crystal  symmetry  system  theory  result  experiment
fcc Ir  Fm-3m  +3% biaxial strain in the (001) plane, other dimensions held  DFT-PBE  density of states within about 0.2 eV of the Fermi energy 0.996 states/eV per atom; average band velocity magnitude at E_F 7.389 10⁵ m/s; Drude ħω_p (rms average over x, y and z) 10.14 eV; ħω_p,ab 10.21 eV; intraband plasma frequency ω_p (E ∥ c) 10.02 eV; ρ_0λ averaged over transport directions 3.802 10⁻¹⁶ Ω m²  Ir (Fm-3m): product of resistivity and mean free path 3.8 10⁻¹⁶ Ω m² (film, 295 K, by Fuchs' model, Fuchs-Sondheimer fit of resistivity against thickness)
In2PN  R3m  -  LAK  density of states within about 0.2 eV of the Fermi energy 0.074 states/eV per atom  -